Simulation summary

[HSE12+SOC] LaY2Rh3C6 [C2, monoclinic]: density of states within about 0.4 eV of the Fermi level = 0.076 states/eV per atom, energy of mixing from YRhC2 and LaRhC2 in the Amm2 structure = 15.60 meV/atom
[PET-OMat-S+D3(BJ) (machine-learned potential)] Hg4ZnSe2Te3 [R3m, rhombohedral]: shear modulus (Hill average) = 13.30 GPa, Young's modulus (Hill average) = 36.17 GPa, elastic constant C11 = 62.35 GPa, elastic constant C12 = 32.25 GPa, elastic constant C13 = 31.19 GPa, elastic constant C33 = 73.57 GPa
[GGA-PBEsol] Ta2AsP [R3m, rhombohedral]: density = 11.84 g/cm³, mean distance to the nearest neighbour = 2.530 Å, lattice constant a = 3.394 Å, lattice constant c = 19.73 Å, mean distance from the Ta site to its 6 nearest neighbours = 2.559 Å
[WC] In2PSb [R3m, rhombohedral]: calculated band gap = 0.00 eV
[HSE] Cu2InBTe2Se2 [P1, triclinic]: lattice constant a = 5.752 Å, lattice constant b = 5.764 Å, lattice constant c = 6.886 Å, density = 5.927 g/cm³, mean distance to the nearest neighbour = 2.299 Å
[TPSS] VIrO4 [Cmmm, orthorhombic], with the lattice vectors of RuIrO4: net magnetic moment = 0.13 μB per atom
[rVV10] SO3 [P2_1/c, monoclinic]: volume = 13.2 Å³ per atom [experiment: volume = 13.78 Å³/atom (diffraction)]
[PET-OMat-S (machine-learned potential)] Rh2CuAl [Fm-3m, cubic]: volume = 13.3 Å³ per atom